Simulation summary

compound; space group; case; experiment; theory; cell volume per atom [A^3/atom]
Sc3PtC; P4/mmm, #123; -; -; DFT (r2SCAN); 17
anti-Ruddlesden-Popper Ba4Sb2O; I4/mmm; -; volume 33.55 Å³/atom (diffraction); hybrid DFT (HSE06); 36
Sr3Cu2AuAs3; Cmcm, #63; -; -; r2SCAN+rVV10; 23
2H-WS2; -; -; volume 17.68 Å³/atom (diffraction); rev-vdW-DF2; 18
NbCo4Be2Si2; I4/mmm, #139; -; -; DFT (r2SCAN); 11
MnCu; P63/mmc, #194; -; -; DFT (PBE); 12
Ag2Ba2MnO2Se2; I4/mmm, #139; -; -; DFT (r2SCAN); 20
Li5OCl3; P63/mcm; -; -; DFT (r2SCAN); 14
Bi2InGaO6; Cm; -; -; vdW-DF3-opt2; 15
Li3ScO3; P63/mcm; -; -; DFT (r2SCAN); 11
MnRuP; Pnma, #62; -; -; DFT (r2SCAN); 13
NiNbTe2; Pmna; -; -; DFT (PBE); 24
BaZnRuO5; P-1, #2; -; -; DFT (r2SCAN); 13
CsK2CuO2; I4/mmm, #139; -; -; DFT (r2SCAN); 22
LaMo4O12; Im-3m; no spin; -; DFT (r2SCAN); 13
KGd4O2N3; R-3m, #166; -; -; hybrid DFT (HSE06); 16
LiInSe2; R-3m, #166; -; -; hybrid DFT (HSE06); 22
MoTe2; Pmn21, #31; -; MoTe2 (P63/mmc): volume 24.96 Å³/atom (diffraction); r2SCAN+D4; 26
TlScZr2S6; P63/mcm, #193; -; -; r2SCAN+rVV10; 27
CsCr2Br7; Fdd2, #43; -; -; DFT (PBE); 32
Ruddlesden–Popper Cs3Cd2Cl7; -; -; -; DFT (PBE); 33
KFeBr3; Pnma, #62; -; -; r2SCAN+U+rVV10; 27
gamma′-Fe3NiN; -; -; -; DFT (PBE); 11
Na3Mn3BiP2; Pmmn, #59; -; -; r2SCAN+rVV10; 21
Na2SiO3; C2/m; -; Na2SiO3 (Cmc21): volume 12.58 Å³/atom (diffraction); DFT (r2SCAN); 9
TlPd2Se3; P-3m1; -; -; r2SCAN+rVV10; 23
U4Zn7Ga6; Im-3m, #229; -; -; DFT (PBE); 19
Th2OsI2; R-3m, #166; -; -; HSE06+D3; 31
Au3In2Sn4; P3m1, #156; -; -; DFT (r2SCAN); 25
KAlSiS4; I222, #23; -; -; DFT (r2SCAN); 26
Au4In7; P-43m; -; -; DFT (r2SCAN); 25
AgMnF3; I4/mcm, #140; -; -; hybrid DFT (HSE06); 14